PET-OMat-S (machine-learned potential) predicts that NiPtCoCu (No. 47) has a G_Hill of 73.68 GPa, an E_Hill of 193.4 GPa, a ν (Hill average) of 0.312, a longitudinal wave velocity of the polycrystalline aggregate of 4.634 km/s, a transverse sound velocity vt of the polycrystalline aggregate of 2.421 km/s and a θD from the mean sound velocity of 348.1 K. DFT-LDA predicts that rock-salt InP (at the lattice parameters of InAs) (remark: without LO-TO splitting) has a highest optical phonon frequency at Γ of 117 cm-1. In the lab, InP (F-43m) shows a highest zone-centre phonon of 304 cm⁻¹ (at room temperature, by Raman scattering, on a single crystal). PET-OMat-S (machine-learned potential) predicts that Mg4GeSiO8 (No. 156) has a lowest zone-center optical phonon frequency (negative if imaginary) of 130.8 cm-1. GGA-PBE predicts that α-quartz GeO2 (No. 154) (remark: without LO-TO splitting) has a highest optical phonon frequency at Γ of 882 cm-1. Measurements on GeO2 (P3221) find a highest zone-centre phonon of 960 cm⁻¹ (Raman). DFT-LDA gives ScGaN2 (Cm) a theoretical smallest valence-to-conduction band gap at the same k-point of 2.067 eV. PBE+U predicts that Rb3MnF6 (P-1) has a lattice parameter a of 6.262 Å, a cell parameter along the b axis of 6.397 Å and a lattice parameter c of 6.526 Å. SevenNet-l3i5 (machine-learned potential) gives InAlAsBi (No. 160) (at the lattice parameters of InAlAsSb) (remark: without LO-TO splitting) a highest optical phonon frequency at Γ of 324 cm-1. revPBE gives TiPb2O4 (No. 139) a theoretical energy band gap of 1.33 eV.